Formula	Space group	Method	Volume per atom [Å³ per atom]	lab value
intermetallic V7Mn6Fe2	I4/mmm	DFT (r2SCAN)	13.0	-
Mg3Zn3Te4Se2	P-4m2	hybrid DFT (HSE06)	28.9	-
GaGe5Sb4Te2Ti6	Pmm2	DFT (r2SCAN)	19.6	-
CuSc3O6 (copper scandium oxide)	R-3	DFT (r2SCAN)	11.3	-
Cu2MgTe2 (copper magnesium telluride)	P-3m1	DFT (r2SCAN)	21.8	-
Ge15PoSb32Zn16	P-4	HSEsol	28.3	-
B5Ca14N15Na	P4/m	DFT (r2SCAN)	14.5	-
Zr3Te2	I4/mmm	r2SCAN+rVV10	25.6	-
GdMnSc30Te16S32	Pmm2	r2SCAN+rVV10	24.9	-
Ga2O12Se3	R-3	r2SCAN+rVV10	13.3	-
LaYO2	C2/m	DFT (r2SCAN)	18.4	-
C3Hf4TeZn	P21/m	DFT (r2SCAN)	15.8	-
Sc2Ti3N3	P63/mmc	DFT (r2SCAN)	12.6	-
SrIr2	Fd-3m	DFT (r2SCAN)	19.0	-
Cd5Mg12S12Se6Sn	Cm	HSEsol	24.4	-
h-InO3Y	-	hybrid DFT (HSE06)	13.9	volume 13.86 Å³/atom (diffraction)
AsGeTa	P4/nmm	DFT (r2SCAN)	16.9	-
Cs8N22O2	Pmm2	DFT (r2SCAN)	21.6	-
Ir3Pt5P3 (iridium platinum phosphide)	R3m	DFT (r2SCAN)	15.3	-
YBe2F7 (yttrium beryllium fluoride)	Pa-3	DFT (PBEsol)	16.7	-
Bi3S6Sb	P21/m	r2SCAN+rVV10	25.9	-
intermetallic ThRu2Ga2	Fddd	DFT (r2SCAN)	18.8	-
Ca3AlO (calcium aluminum oxide)	Pm-3m	DFT (r2SCAN)	22.4	-
Al2Ga8Mg3P16Sn3	P-42c	DFT (r2SCAN)	22.0	-